Calculated properties

As2 K4 Zn1 in R-3m, #166, neutral potassium vacancy (10-fold site), 28-atom cell
functional: GGA-PBEsol
remark: doubtful
total magnetization of the cell: 0.999 μB

Ge1 Pd1 Pt1 Si1 in Pmn2<sub>1</sub>, #31, (1 0 0) face, 5.4 Å film
functional: GGA-PBEsol
average nearest-neighbor distance ⟨d<sub>NN</sub>⟩: 2.405 angstrom
slab thickness between the outermost nuclei: 3.558 angstrom
minimum distance between any two atoms: 2.359 angstrom

F1 Ta2 in Fmmm, #69, selenium atom occupying a fluorine lattice site, 1 in 12
functional: GGA-PBEsol
substitutional energy: 2.39 eV

ordered Hf<sub>0.5</sub>Zr<sub>0.5</sub>O<sub>2</sub> in P-42<sub>1</sub>m, #113, neutral hafnium-on-zirconium antisite, 24-atom cell, from the pure elements
functional: GGA-PBEsol
remark: doubtful
formation energy E<sub>f</sub>: -0.18 eV

Bi1 Sb1 Te3 in R3m, #160, 2D sheet, 3 layers
functional: PET-MAD-S 1.6+D3(BJ) (machine-learned potential)
cleaving energy: 0.35 J/m²

PdZn in R-3m, (11-20) surface, 4.2 Å film
functional: GGA-PBEsol
remark: doubtful: it includes the strain energy of another functional's geometry
surface formation energy: 1.55 J/m²

Ba6 Ge1 O10 Si1 in I-42m, #121
functional: SevenNet-l3i5 (machine-learned potential)
ΔH<sub>f</sub>: -2.67 eV/atom

Fe1 Ni1 in C2/m, #12, (0 0 1) face, 4.3 Å film
functional: vdW-DF-C09
workfunction: 3.97 eV

Au5 W3 in Im-3m, #229
functional: LDA
average volume per atom: 16.3 Å^3/atom

Cu3 Ni1, (111) surface slab, about 8 Å thick, with Ag for the outermost Cu
functional: GGA-PBEsol
average nearest-neighbor distance ⟨d<sub>NN</sub>⟩: 2.463 angstrom
height difference Δz between the highest and lowest atoms: 6.756 angstrom
first-neighbor distance from a substitutional site to the film's host atoms: 2.538 angstrom

ordered InP<sub>0.5</sub>As<sub>0.5</sub> in P-4m2, #115
functional: GGA-PBEsol
average volume per atom: 26.6 Å^3/atom

P1 Te2 Ti2 in R-3m, #166, 2D sheet, 1 layer
functional: PBE+D3(BJ)
workfunction: 4.86 eV

As1 Ir1 Ni1 in P4/nmm, #129, neutral arsenic-on-iridium antisite, 24-atom cell
functional: GGA-PBEsol
mean density of states in a window of roughly ±0.4 eV centred on E<sub>F</sub>: 0.385 states/eV per atom

ε-Fe<sub>3</sub>N, neutral iron vacancy, 24-atom cell
functional: GGA-PBE
mean density of states in a window of roughly ±0.4 eV centred on E<sub>F</sub>: 0.882 states/eV per atom
spin polarization P close to the Fermi level: -42.54 %
total magnetization of the cell: 34.76 μB
highest spin moment of any atom: 2.172 μB

Bi1 Sb3 Sn2 Te8 in Pm, #6, 2D sheet, 1 layer
functional: rev-vdW-DF2
ionization energy: 5.12 eV

TaC in P63mc, neutral Ta vacancy (site 1 of 2), 32-atom cell
functional: revTPSS
mean density of states in a window of roughly ±0.4 eV centred on E<sub>F</sub>: 0.376 states/eV per atom

hcp Co in P6<sub>3</sub>/mmc, #194, (0001) face, 8.0 Å film
functional: GGA-PBE
average nearest-neighbor distance ⟨d<sub>NN</sub>⟩: 2.423 angstrom
slab thickness between the outermost nuclei: 5.978 angstrom
minimum distance between any two atoms: 2.423 angstrom

Ge1 N4 Si2 in Pm, #6
functional: GGA-PBEsol
direction-averaged optical dielectric constant: 4.577

N1 O1 Ti1 Zr1 in R3m, #160, neutral titanium vacancy, 28-atom cell
functional: LDA
mean density of states in a window of roughly ±0.4 eV centred on E<sub>F</sub>: 0.368 states/eV per atom

Zn4TeSe3 in P-43m, neutral Se vacancy, 32-atom cell, from the pure elements
functional: GGA-PBE
formation energy E<sub>f</sub>: 3.09 eV

Ge1 Hf1 O8 Si2 in Pmmm, #47
functional: MACE-MPA-0 (machine-learned potential)
ΔH<sub>f</sub>: -2.59 eV/atom

C1 Hf1 N1 Ti1 in P4/mmm, #123
functional: GGA-PBEsol
mean density of states in a window of roughly ±0.4 eV centred on E<sub>F</sub>: 0.303 states/eV per atom

Mg2Cd3Te5 in P1, Sb substituting for Te (site 5 of 5), 1 in 15
functional: LDA
remark: doubtful: the moment doesn't fit the electron count, so bands are partly filled on this k-mesh
total magnetization of the cell: 0.537 μB
highest spin moment of any atom: 0.162 μB

Al2 Y1 in Fd-3m, #227, silicon atom occupying an aluminum lattice site, 1 in 16
functional: GGA-PBEsol
substitutional energy: -0.19 eV

Pd1 Pt1 Te2 in P2<sub>1</sub>/m, #11, silver atom occupying a platinum lattice site, 12.5% Ag
functional: GGA-PBEsol
a-axis length: 6.882 angstrom
unit-cell edge length b: 3.992 angstrom
unit-cell edge length c: 6.903 angstrom
mean dopant-site bond length (CN = 6): 2.725 angstrom
relative change in volume per atom: 0.487 %

Co2NiSi6 in P-3m1
functional: GGA-PBE
average volume per atom: 13.0 Å^3/atom

H3 I1 Sr2 in P-3m1, #164, (11-20) face, 8.5 Å film
functional: LDA
remark: doubtful: it includes the strain energy of another functional's geometry
surface formation energy: 0.55 J/m²

Al4 Ir1 Rh1 in I4/mmm, #139, neutral nitrogen in an interstitial position, 24-atom cell, from the pure elements
functional: GGA-PBE
formation energy E<sub>f</sub>: -0.94 eV

orthorhombic InS, (0 0 1) face, 5.9 Å film
functional: HSE06@PBE
computed smallest direct gap: 1.753 eV
experiment: bulk InS (orthorhombic, Pnnm): smallest direct gap = 2.58 eV (single crystal, 10 K, optical absorption)

CdHg3Se4 in P-42m, neutral Cd interstitial, under -0.5% of biaxial strain in the (001) plane, 32-atom cell
functional: GGA-PBEsol
max. displacement of host atoms: 3.027 angstrom

C1 Ge1 Si2 in Cm, #8
functional: LDA
a-axis length: 11.51 angstrom
unit-cell edge length b: 3.385 angstrom
unit-cell edge length c: 9.880 angstrom
angle β between the conventional lattice vectors a and c: 115.1 degrees

Ge3 Si2 Sn1 in P3m1, #156
functional: AM05
mean density of states in a window of roughly ±0.4 eV centred on E<sub>F</sub>: 0.094 states/eV per atom